Simulation summary

F₂MnS₂Sr₂ (#115), iron incorporated on the manganese sublattice (Fe_{Mn}), 1 in 4 | DFT (r2SCAN) | cell parameter a 3.930 Å | c 8.784 Å | ⟨dNN⟩ (dopant site, 4-fold coordination) 2.375 Å | relative change in volume per atom -0.846 %
CeScSi (#139) | PBEsol+SOC | DOS within ~0.2 eV of EF 3.170 states/eV per atom | largest local magnetic moment (spin contribution) 0.571 μB | maximum absolute m_orb over all atomic sites 0.419 μB [measured: CeScSi (P-1): ordered moment = 1.51 μB (for Ce, 1.5 K, neutron powder diffraction)]
magnesium silicide (#225) | revTPSS (remark: doubtful: the gap is so narrow that the bands may be crossed or inverted) | theoretical VBM–CBM gap 0.09 eV [measured: band gap = 0.78 eV (0 K)]
Pt₃RhRu₄(110) slab (#99), 5.7 Å film | hybrid DFT (HSE06) (remark: doubtful: it includes the strain energy of another functional's geometry) | surface energy per unit area 2.83 J/m^2
YScAl4 (F-43m), Zr substituting for Sc, 1 in 8 | DFT (r2SCAN) | DOS within ~0.4 eV of EF 0.492 states/eV per atom
InPd₂Pu₂(101) slab (#127), 3.5 Å film | DFT-PBEsol (remark: not the ground state) | electron work function 3.05 eV
Hg₃S₂Se(11-20) slab (#156), 8.4 Å film | hybrid DFT (HSE06) (remark: doubtful: the cells may differ in a second way, such as a distortion that only some of them made, so their differences needn't come from the stated change) | theoretical lowest direct band-gap energy E_dir 1.442 eV
Br₂PtSe₂ (#12), two-dimensional crystal, 1 layer | DFT (LDA) | EA 5.35 eV
Rh4Co5 (I4/mmm), (100) surface, 7.7 Å film | WC | DOS within ~0.2 eV of EF 1.516 states/eV per atom | spin polarization around the Fermi energy -14.29 % | largest local magnetic moment (spin contribution) 1.936 μB
Ge₂Rh₂U(100) slab (#129), 4.1 Å film | HSE03 (remark: not the ground state) | theoretical VBM–CBM gap 0.00 eV [measured: bulk Ge2Rh2U (phase not stated): band gap = 0 eV (a metal, no gap)]
Mn2Co3Ge (P-3m1), (10-10) surface, 3.5 Å film | DFT-PBEsol | electron work function 4.36 eV
MnN₃Sr₃(0001) slab (#176), 5.2 Å film | HISS | net magnetization 0.14 μB per atom